Calculations on Co6FeMn [P4/mmm, #123] with PET-OMat-S (machine-learned potential) yield a bulk modulus of 92 GPa.
Calculations on AlGaIn6N8 [Pm, #6] with LDA (remark: doubtful: the gap is so narrow that the bands may be crossed or inverted) yield a calculated direct gap Eg,dir of 0.130 eV.
With PBEsol, we obtain for AgNaO [F-43m, #216] an atomic volume of 15 Å³/atom. When AgNaO (I-4m2) is measured, the volume is 17.37 Å³/atom (diffraction).
Calculations on WNb [Cmmm] with r2SCAN yield an atomic volume of 17 Å³/atom.
Calculations on Ti2PbSrO6 [P4/mmm, #123] ((001) biaxial strain, ε = +1.5%) with PBEsol yield an energy difference ΔE with respect to the unstrained lattice of 5.828 meV per atom and an average in-plane stress (σxx + σyy)/2 (tensile > 0) of 5.109 GPa.
Calculations on Ge3C [P-4m2, #115] with PBE yield an atomic volume of 18 Å³/atom.
Calculations on quartz (silica) [P3221, #154] ((11-20) biaxial strain, ε = +1.5%) with Tersoff (force field) yield an atomic volume of 14 Å³/atom. In experiments on unstrained SiO2 (P3221), the volume is 13.03 Å³/atom (diffraction).
Calculations on cobalt monogermanide (CoGe) [Pnma, #62] with r2SCAN yield a density ρ of 8.524 g/cm³, an average nearest-neighbour interatomic distance of 2.324 Å, a unit-cell parameter a of 5.351 Å, a unit cell dimension b of 3.145 Å, a c lattice constant of 6.093 Å and a mean bond length between the Co site and its 10 nearest neighbours of 2.562 Å. As measured, CoGe (Ni3Sn4 type, C2/m) has a density of 8.24 g/cm³ (pycnometric).
With Tersoff (force field), we obtain for 3C-silicon carbide [F-43m, #216] a total energy per atom referenced to the wurtzite (B4) structure of 0.00 meV per atom.
Calculations on an isolated sheet of platinum diselenide (PtSe2) with RPBE yield an electron affinity (EA) of 4.3 eV.
Calculations on NbVO4 [Pmma, #51] (moments aligned ferromagnetically) with PBEsol yield an enthalpy of formation of -2.5 eV per atom.
Calculations on ordered CoGe0.25Si0.75 [R3, #146] with SevenNet-0 (machine-learned potential) yield a lowest zone-center optical phonon frequency (negative if imaginary) of 149.4 cm-1.
Calculations on L12 FePd3 with revPBE yield an electronic density of states near the Fermi level (within about 0.2 eV) of 0.756 states/eV per atom, a Fermi-surface average of vF of 3.208 10⁵ m/s, a spin polarisation near the Fermi level of -46.57 %, a Voigt–Reuss–Hill shear modulus of 67.55 GPa, a Hill-averaged Young's modulus of 178.3 GPa and a second-order elastic constant C11 of 218.3 GPa. In the lab, FePd3 (Pm-3m) shows a C11 of 206 GPa (L12 ordered (Cu3Au type), 80 K).
Calculations on rock-salt ZnS [Fm-3m] with CHGNet 0.3.0 (machine-learned potential) yield an atomic volume of 17 Å³/atom. When ZnS (4-layer polytype, P63mc) is measured, the volume is 19.81 Å³/atom (diffraction).
With PBE, we obtain for SnTiSr2O6 [Pmm2, #25] an atomic volume of 13 Å³/atom.
With r2SCAN, we obtain for Al3GaZn6O12 [Cm, #8] (+2% biaxial strain in (001), no Poisson relaxation) an average nearest-neighbour interatomic distance of 1.950 Å, a shortest bond length from Al to its first coordination sphere of 1.775 Å and a distance from Al to its farthest first-shell neighbor of 2.062 Å.
Calculations on MnFeNi2 [C2/m] (+2% uniaxial strain along [100], other dimensions held) with PBEsol (remark: not the ground state) yield a magnetic moment of 1.4 μB per atom.
With rev-vdW-DF2, we obtain for hexagonal boron nitride ((0001) biaxial strain, ε = -3%) (remark: doubtful) a direction-averaged hole mass mh (harmonic mean) of 1.095 m₀.
With MACE-MPA-0 (machine-learned potential), we obtain for ZnK4AsP [R3m, #160] (-1.5% uniaxial strain parallel to [11-20]) an atomic volume of 35 Å³/atom.
With EAM (force field), we obtain for NiPt2Fe [P4/mmm, #123] (remark: without LO-TO splitting) a highest optical phonon frequency at Γ of 240 cm-1.
With PET-OMat-S (machine-learned potential), we obtain for Mg7S6Se [Imm2, #44] a Voigt–Reuss–Hill shear modulus of 18.78 GPa, a Hill-averaged Young's modulus of 50.42 GPa, a Poisson's ratio (Hill) of 0.343, a speed of sound (longitudinal, polycrystalline) of 5.945 km/s, a polycrystalline transverse sound velocity of 2.910 km/s and an elastic-constant Debye temperature TD of 339.2 K.
Calculations on ordered Hf0.5Zr0.5O2 [P-4m2, #115] ((001) biaxial strain, ε = -2%) with PBEsol yield an energy difference ΔE with respect to the unstrained lattice of 17.29 meV per atom and an average in-plane stress (σxx + σyy)/2 (tensile > 0) of -12.61 GPa.
Calculations on AlB5P6 [P-6m2, #187] with GFN1-xTB (tight binding) yield a lowest zone-center optical phonon frequency (negative if imaginary) of -467.7 cm-1.
With LDA, we obtain for ScInN2 [R-3m] a me* of 0.69 m₀.
Calculations on MnRbCs2F7 [P4/mbm, #127] with PBE+U yield an atomic volume of 20 Å³/atom.
With r2SCAN, we obtain for ordered Hf0.125Ti0.875Si [Fmmm, #69] an atomic volume of 15 Å³/atom.
With PBEsol, we obtain for an isolated sheet of ordered InSe0.75S0.25 (biaxially strained in plane by +1.6%) a calculated VBM–CBM gap of 1.2 eV.
Calculations on an isolated sheet of ZrVSe4 with PBEsol yield an electronic density of states near the Fermi level (within about 0.2 eV) of 0.539 states/eV per atom, a spin polarisation near the Fermi level of 81.01 % and a maximum site-projected spin moment of 1.126 μB.
Calculations on Sr2TiPbO6 [P4/mmm] with MACE-MPA-0 (machine-learned potential) yield an atomic volume of 14 Å³/atom.
Calculations on SnTiBa2O6 [Fm-3m, #225] with PBE (remark: doubtful) yield a direction-averaged hole mass mh (harmonic mean) of 1.085 m₀.
Calculations on NiReP [Pnma, #62] (with the lattice vectors of MnNiP) with r2SCAN yield a calculated VBM–CBM gap of 0.0 eV.
With PBEsol, we obtain for CuCoMn2Sb2 [P-4m2, #115] ((100) biaxial strain, ε = -1.5%) a calculated VBM–CBM gap of 0.0 eV.